{"compound": "V5B2Si T2 phase", "system": "uniaxial strain ε = -1.2% along [100]", "method": "r2SCAN", "volume [Å³ per atom]": 11, "experiment": "unstrained V5B2Si (I4/mcm): volume = 11.38 Å³/atom (diffraction)"}
{"compound": "rock-salt InN", "space_group": "Fm-3m", "method": "PBE", "volume [Å³ per atom]": 13, "experiment": "InN (P63mc): volume = 15.39 Å³/atom (diffraction)"}
{"compound": "Ga3AlP3Sb", "space_group": "Pmm2", "method": "r2SCAN", "volume [Å³ per atom]": 22}
{"compound": "HfGeSi2O8", "space_group": "P3m1", "method": "r2SCAN", "volume [Å³ per atom]": 21}
{"compound": "Cu4As2Se", "space_group": "P-6m2", "method": "r2SCAN", "volume [Å³ per atom]": 18}
{"compound": "SnSb2O6", "space_group": "R3", "system": "ordered R3 structure with 80% unlike-atom pairs", "method": "PBEsol", "volume [Å³ per atom]": 15}
{"compound": "Fe3Co6InAl2", "space_group": "Immm", "system": "-2.4% biaxial strain parallel to (001)", "method": "PBEsol", "volume [Å³ per atom]": 11}
{"compound": "FeNbO4", "space_group": "Cmmm", "system": "AFM stacking of FM (001) layers", "method": "LDA", "volume [Å³ per atom]": 11, "experiment": "FeNbO4 (P2/c): volume = 10.82 Å³/atom (diffraction)"}
{"compound": "WMoN2", "space_group": "P-3m1", "system": "under 8 GPa pressure", "method": "AM05", "volume [Å³ per atom]": 10}
{"compound": "WTiSi2", "space_group": "Pmc21", "method": "MACE-MPA-0 (machine-learned potential)", "remark": "doubtful: it relaxed to a cell whose proportions differ from the given one's by over 8%", "volume [Å³ per atom]": 14}
{"compound": "PbS", "space_group": "P6_3/mmc", "method": "PBEsol+U", "volume [Å³ per atom]": 31, "experiment": "PbS (Fm-3m): volume = 26.15 Å³/atom (diffraction)"}
{"compound": "B2 MgAg", "space_group": "Pm-3m", "system": "+1.5% biaxial strain in the (111) plane", "method": "EAM (force field)", "volume [Å³ per atom]": 20, "experiment": "unstrained MgAg (Pm-3m): volume = 18.00 Å³/atom (diffraction)"}